Rb2MnS2 in Ibam; rVV10; computed band gap: 0.96 eV
rocksalt CdSe, [111] axis strained uniaxially by +2.4%; PBE; average volume per atom: 23.9 Å^3/atom [experiment: unstrained CdSe (P63mc): volume = 28.05 Å³/atom (diffraction)]
MgZn4S4Se in R3m, +2.4% equibiaxial strain in (0001); PBEsol; m_e*: 0.16 m_0
Cd5Ga3 in R-3m; PBEsol; average volume per atom: 19.8 Å^3/atom
CaMg2Sb2 in P-3m1, on the lattice of CaMg2Bi2; r²SCAN; m_e*: 0.31 m_0
CoAgAl in I4mm; PBEsol; single-crystal elastic constant C13: 126.1 GPa; single-crystal elastic constant C33: 173.9 GPa; single-crystal elastic constant C44: 87.21 GPa; direction-averaged Drude plasma frequency: 4.577 eV; intraband plasma energy for polarisation parallel to the basal plane: 4.541 eV; ħω_p,c: 4.649 eV
HfNiSi in F-43m, -2.25% biaxial strain in the (001) plane, other dimensions held; PBEsol; total energy per atom referenced to zero strain: 21.60 meV atom⁻¹; ⟨σ_∥⟩ (tension positive): -10.15 GPa
PtNi3Si4 in Pm, +1.5% equibiaxial strain in (001); PET-MAD-S 1.6 (machine-learned potential); average volume per atom: 12.9 Å^3/atom
LaLuO3 in P3m1; GW (G₀W₀@PBE) (remark: doubtful); computed smallest valence-to-conduction band gap at the same k-point: 5.343 eV [experiment: LaLuO3 (Pnma): optical gap = 5.6 eV (at an unstated temperature, on a single crystal)]
K4ZnCSe in R3m, -1% biaxial strain in the (0001) plane; PBE; strain component in the direction normal to (0001): 0.383 %
Pb2SnTiO6 in Amm2; SevenNet-0 (machine-learned potential); formation energy: -1.88 eV/atom
AlN in P63/mmc, -0.75% uniaxial strain along [11-20]; PBEsol; min. optical phonon freq. at Γ (imag. as negative): 194.7 1/cm